Calculated properties

Calculations on orthorhombic Li3AgTe4 (space group Pnma, No. 62) with r2SCAN+rVV10 yield an energy of formation of -0.6 eV per atom.
With rev-vdW-DF2, we obtain for tetragonal MgIn2Te4 (space group I-4, No. 82) an energy of formation of -0.5 eV per atom.
With r2SCAN+rVV10, we obtain for monoclinic CaMnCdP2 (space group P21/m, No. 11) an energy of formation of -0.8 eV per atom.
With r²SCAN, we obtain for Na3ScCl6 (space group R-3) an energy of formation of -2.2 eV per atom.
With r²SCAN, we obtain for α-quartz SiO2 an energy of formation of -3.0 eV per atom. As measured, it has a formation enthalpy of -910.9 kJ/mol (298 K, Kubaschewski thermochemical tables).
Calculations on tetragonal ordered Sr0.5Ca0.5Tl3 (space group P4/mmm, No. 123) with r²SCAN yield an energy of formation of -0.3 eV per atom.
With r²SCAN, we obtain for monoclinic SrAl4O7 (space group C2/c, No. 15) an energy of formation of -3.3 eV per atom.
Calculations on Rb4OF2 (space group Cmmm) with r²SCAN yield an energy of formation of -2.0 eV per atom.
With r²SCAN, we obtain for orthorhombic Ba3GeN (space group Pnma, No. 62) an energy of formation of -0.6 eV per atom.
With rev-vdW-DF2, we obtain for trigonal WB2Se3S (space group P3m1, No. 156) an energy of formation of -0.4 eV per atom.
Calculations on rhombohedral GaSiS (space group R-3m, No. 166) with r2SCAN+rVV10 yield an energy of formation of -0.5 eV per atom.
With r2SCAN+rVV10, we obtain for monoclinic In4Te4SeS (space group Pc, No. 7) an energy of formation of -0.5 eV per atom.
With r²SCAN, we obtain for cubic Sc2NiZn (space group Fm-3m, No. 225) an energy of formation of -0.4 eV per atom.
With r2SCAN+rVV10, we obtain for tetragonal AgSiBTe4 (space group I-4, No. 82) an energy of formation of 0.0 eV per atom.
Calculations on RuBeSi (space group I4mm) with r²SCAN yield an energy of formation of -0.6 eV per atom.
With r²SCAN, we obtain for LiRhAl2 (space group Fm-3m) an energy of formation of -0.7 eV per atom.